PdSn2 in I41/acd was studied in LDA, where its average volume per atom equals 21 Å³ per atom. Measurements on PdSn2 (I41/acd) find a volume of 21.37 Å³/atom (diffraction).
Within r2SCANh, Cd8Mg8O15Se in No. 1 is found to have an average volume per atom of 12 Å³ per atom.
Within r²SCAN, CaF6Nb in No. 166 is found to have an average volume per atom of 19 Å³ per atom.
FeMg23Te32Zn8 in No. 111 was studied in r2SCAN+rVV10, where its average volume per atom equals 32 Å³ per atom.
Within LDA, GaN3Zr6 in No. 11 is found to have an average volume per atom of 15 Å³ per atom.
Mg5S4Se in No. 139 was studied in r²SCAN, where its average volume per atom equals 18 Å³ per atom.
Within r²SCAN, In18Mo2ReO36 in P-3 is found to have an average volume per atom of 12 Å³ per atom.
Ag24AuP7Te32 in No. 1 was studied in r2SCAN+rVV10, where its average volume per atom equals 29 Å³ per atom.
Co7InN2 in No. 225 was studied in r²SCAN, where its average volume per atom equals 11 Å³ per atom.
PdIn7As8S32 in C2 was studied in r2SCAN+rVV10, where its average volume per atom equals 25 Å³ per atom.
Cu3Ga5Nd2 in No. 115 was studied in r²SCAN, where its average volume per atom equals 18 Å³ per atom.
CuGaSe3Zn in No. 122 was studied in r²SCAN, where its average volume per atom equals 22 Å³ per atom.